{"formula": "HfSr₂O₄", "sg": "Pbam", "xc": "r²SCAN", "position of the strongest infrared absorption line [1/cm]": 223, "integrated molar absorption coefficient of the strongest IR line [km/mol per formula unit]": 1608, "total IR intensity per unit volume [km/mol per Å³]": 51.43, "IR intensity ratio I_max/ΣI [%]": 30, "highest zone-centre vibrational wavenumber excluding the longitudinal-optical (LO) shift [1/cm]": 643}
{"formula": "Sb₂O₂ClF", "sg": "P-1", "xc": "HSE", "calculated minimum direct band gap [eV]": 4.43}
{"formula": "ZrAl₃ZnN₅", "sg": "P6₃mc", "xc": "DD-RSH-CAM with spin-orbit coupling", "calculated energy by which the lowest direct gap exceeds the band gap with the DD-RSH-CAM functional [eV]": 0.71}
{"formula": "La2Y2Hf3O12", "sg": "P-1", "xc": "HSE", "calculated E_gap [eV]": 5.90}
{"formula": "IrTe3", "sg": "P21/c", "xc": "r²SCAN+rVV10", "modulus of rigidity [GPa]": 48, "modulus of elasticity in tension [GPa]": 118}
{"formula": "WK₁₂O₆", "sg": "R-3", "xc": "r²SCAN", "modulus of rigidity [GPa]": 3, "modulus of elasticity in tension [GPa]": 7}
{"formula": "V2Mo3H", "sg": "I-4m2", "case": "(118) surface", "xc": "GGA-PBEsol", "work function φ [eV]": 3.97}
{"formula": "Li3MgHf12N16", "sg": "Im-3m", "xc": "r²SCAN", "variation of reflectance R with polarisation at 633 nm [points]": 0, "average interband ε_2 from 800 to 2500 nm": 0.3, "volume-normalized absorption cross-section of a small spherical particle in water, averaged over λ = 700–1350 nm [μm² per μm³]": 34.6, "volume-normalized absorption cross-section of a small spherical particle in water, averaged over λ = 400–700 nm [μm² per μm³]": 12.6}
{"formula": "Ni₅O₈", "sg": "Imm2", "xc": "r²SCAN+U", "calculated minimum direct band gap [eV]": 0.55}
{"formula": "Sc₂BC₂", "sg": "I4/mmm", "xc": "r²SCAN", "average volume per atom [A^3/atom]": 11.8}
{"formula": "Al₃Zn₂SiAsTe₇", "sg": "Pm", "case": "gap: HSE06, wavelength: 193, thickness: 500", "xc": "r²SCAN with independent particles and HSE06's gap, where absorption reaches 1 per μm", "remark": "0.47 eV above the gap", "E(α = 1 μm⁻¹) [eV]": 2.34}
{"formula": "Sc₄CaB₄ON₂", "sg": "P3m1", "xc": "r²SCAN", "modulus of rigidity [GPa]": 158, "modulus of elasticity in tension [GPa]": 368}
{"formula": "Sn₇Ba₄Na₂Sb₂O₂₄", "sg": "P-1", "xc": "r²SCAN", "total magnetic moment per atom [μ_B/atom]": 0.00}
{"formula": "BiSb₃O₆", "sg": "P2₁3", "xc": "HSE", "calculated E_gap [eV]": 4.19}
{"formula": "W₂Ba₃O₉", "sg": "R-3c", "xc": "r²SCAN, of the electrons alone, at long wavelengths", "double refraction": 0.026, "optical index n": 1.978}
{"formula": "PdCa₂Na₇", "sg": "P4/mmm", "case": "(105) face", "xc": "r²SCAN", "surface energy σ [J/m²]": 0.34}
{"formula": "CoReTb", "sg": "Cmcm", "case": "(111) face", "xc": "r²SCAN", "surface energy σ [J/m²]": 1.97}
{"formula": "GdNiO3", "sg": "Pnma", "xc": "r²SCAN+U", "modulus of rigidity [GPa]": 82, "modulus of elasticity in tension [GPa]": 215}
{"formula": "LiNbO3", "sg": "P63", "xc": "HSE", "calculated minimum direct band gap [eV]": 4.99, "calculated band gap with SOC [eV]": 4.91, "calculated density [g/cm3]": 4.95, "decomposition energy ΔE_d (compound minus competing phases) [meV per atom]": 68, "experimental value": "LiNbO3 (R3c): smallest direct gap 4.12 eV (optical absorption); LiNbO3 (trigonal, R3c): band gap 4.2 eV (single crystal), density 4.64 g/cm³ (X-ray density)"}
{"formula": "Cu₅Ag₃O₄", "sg": "C2/m", "xc": "r²SCAN+U", "total magnetic moment per atom [μ_B/atom]": 0.00}
{"formula": "SnIn₃Cu₂", "sg": "Fmm2", "xc": "r²SCAN", "total magnetic moment per atom [μ_B/atom]": 0.00}
{"formula": "BP₇O₁₀N₆", "sg": "P1", "xc": "r²SCAN", "average volume per atom [A^3/atom]": 12.0}
{"formula": "Cd₂AsP", "sg": "P2₁/c", "xc": "HSEsol", "average volume per atom [A^3/atom]": 21.9}
{"formula": "AgTe5", "sg": "Cmcm", "xc": "GGA-PBEsol", "ρ(300 K) [μΩ cm]": 33.5}